{"compound": "Pb4Sn2Te3Se3", "space_group": "C2/m", "method": "r²SCAN", "V/N [Å^3/atom]": 31.3}
{"compound": "Zn3STe2", "space_group": "P3m1", "system": "+1% axial strain in the [1-100] direction", "method": "r²SCAN", "V/N [Å^3/atom]": 25.6}
{"compound": "Zr4HfAlN6", "space_group": "C2/m", "method": "PET-OMat-S (machine-learned potential)", "V/N [Å^3/atom]": 13.0}
{"compound": "CuCo4", "space_group": "I4/m", "method": "GGA-PBEsol", "V/N [Å^3/atom]": 10.5}
{"compound": "carbon dioxide", "space_group": "Pbcn", "system": "at p = 0.5 GPa", "method": "PET-MAD-S 1.6+D3(BJ) (machine-learned potential)", "V/N [Å^3/atom]": 13.8, "experiment": "CO2 (Pa-3) at ambient pressure: volume 14.82 Å³/atom (150 K, diffraction)"}
{"compound": "In4Al3NAs6", "space_group": "R3m", "method": "r²SCAN", "V/N [Å^3/atom]": 24.1}
{"compound": "Ge2MnTe4", "space_group": "R-3m", "method": "rev-vdW-DF2", "V/N [Å^3/atom]": 27.0}
{"compound": "rutile VO2", "space_group": "P42/mnm", "system": "-1.5% uniaxial strain along [110]", "method": "GGA-PBEsol", "V/N [Å^3/atom]": 9.5, "experiment": "unstrained VO2 (P42/mnm): volume 9.77 Å³/atom (diffraction)"}